First-principles data

Crystal & Space group & Functional & Computed electronic band gap [eV] & experimental value \\
\hline
monoclinic BaNbSbO6 & Pc & DD-r²SCANH with spin-orbit coupling & 4.36 & - \\
tetragonal K2ZnSiSe4 & I-42m & HSE & 3.42 & - \\
wurtzite BeO & - & GW (G0W0 from r²SCAN) & 11.18 & band gap = 10.6 eV (wurtzite) \\
orthorhombic cesium gallium bismuth hydride (Cs2GaBiH2) & Imm2 & DD-r²SCANH with spin-orbit coupling & 1.95 & - \\
Ag2MgGeSe4 & I-42m & HSE & 1.16 & - \\
orthorhombic RhO(OH) & Pmn2_1 & DD-r²SCANH with spin-orbit coupling & 2.40 & - \\
rhombohedral lithium aluminum niobium oxide (Li3Al2Nb3O12) & R3 & HSE & 4.23 & - \\
orthorhombic Ag2Bi2SeS3 & Imm2 & HSE & 0.78 & - \\
monoclinic SnSeS & P2_1/m & DD-r²SCANH with spin-orbit coupling & 1.81 & SnSeS (alloy, P-3m1): band gap = 1.59 eV (nanostructure, diffuse reflectance) \\
tetragonal Ga4SiP2S & I-4 & HSE & 1.69 & - \\
AgPbOBr & P4/nmm & DD-r²SCANH with spin-orbit coupling & 2.17 & - \\
cadmium telluride (CdTe) & - & HSE & 1.51 & band gap = 1.5 eV (bulk) \\
β-Sn-type InSb & - & r²SCAN+rVV10 & 0.00 & InSb (zincblende, F-43m): band gap = 0.18 eV (298 K) \\
tetragonal Bi2O2Te & I4/mmm & r²SCAN+rVV10 & 0.16 & - \\
tetragonal thallium mercury tin telluride (Tl2HgSnTe4) & I-42m & HSE & 0.46 & - \\
tetragonal sodium cadmium titanium sulfide (Na2CdTiS4) & I-4 & HSE & 2.89 & - \\